How well do first-principles methods describe alpha-MnTe?

Curie-Weiss temperature. Calculations give -604 K with r2SCAN meta-GGA. In the lab it is -690 K (hexagonal, polycrystal, magnetic susceptibility), -585 K (from the magnetic susceptibility) and -692 K (hexagonal, magnetic susceptibility).

Density. Calculations give 6.49 g/cm³ with HSE06+D3, 5.97 g/cm³ with r2SCAN+U, 6.3 g/cm³ with r2SCAN+rVV10, 6.461 g/cm³ with DFT (PBE), 6.05 g/cm³ with HSE06 hybrid DFT and 6.19 g/cm³ with r2SCAN meta-GGA. In the lab it is 6 g/cm³ (hexagonal, 298 K) and 6.14 g/cm³ (α, NiAs type, from older lattice constants, X-ray lattice constants).

Direct gap. Calculations give 0.58 eV with RPBE, 0.70 eV with DFT (PBE), 1.05 eV with SCAN, 1.93 eV with GW (G0W0 from r2SCAN), 1.34 eV with r2SCAN meta-GGA, 1.28 eV with r2SCAN+rVV10, 2.00 eV with r2SCAN+U, 0.89 eV with MS2 and 2.14 eV with HSE06 hybrid DFT. In the lab it is 1.3 eV (smallest direct gap, NiAs type, approximate).

Volume. Calculations give 24.03 Å³/atom with r2SCAN+rVV10, 21.47 Å³/atom with DFT-LDA, 21.48 Å³/atom with DFT (PBEsol), 23.92 Å³/atom with MACE-MPA-0 (machine-learned potential), 24.76 Å³/atom with RPBE, 23.45 Å³/atom with DFT (PBE), 25.04 Å³/atom with HSE06 hybrid DFT, 23.35 Å³/atom with HSE06+D3, 24.47 Å³/atom with r2SCAN meta-GGA and 25.4 Å³/atom with r2SCAN+U. Experiment gives 25.20 Å³/atom (diffraction) and 24.89 Å³/atom (diffraction).

Transverse speed of sound. Calculations give 2.06 km/s with r2SCAN+rVV10 and 2.01 km/s with r2SCAN meta-GGA. Measurements give 1.83 km/s (hexagonal, 81 K, in 40 kOe magnetic field).

Lattice constant c. Calculations give 6.446 Å with DFT (PBE). In the lab it is 6.726 Å (diffraction).

Static dielectric constant. Calculations give 23.2 with PBEsol+U. Measurements give 19.3 (hexagonal, single crystal, 300 K, unpolarised light, Kramers-Kronig of IR reflectance).

Formation energy. Calculations give -0.559 eV/atom with r2SCAN meta-GGA, -0.165 eV/atom with DFT (PBE), -0.709 eV/atom with HSE06 hybrid DFT, -0.064 eV/atom with DFT (PBEsol), -0.142 eV/atom with MACE-MPA-0 (machine-learned potential), -0.242 eV/atom with RPBE, -0.556 eV/atom with r2SCAN+rVV10 and -0.557 eV/atom with r2SCAN+U. Measurements give -111.3 kJ/mol, or -0.5768 eV/atom (formation enthalpy, NiAs type).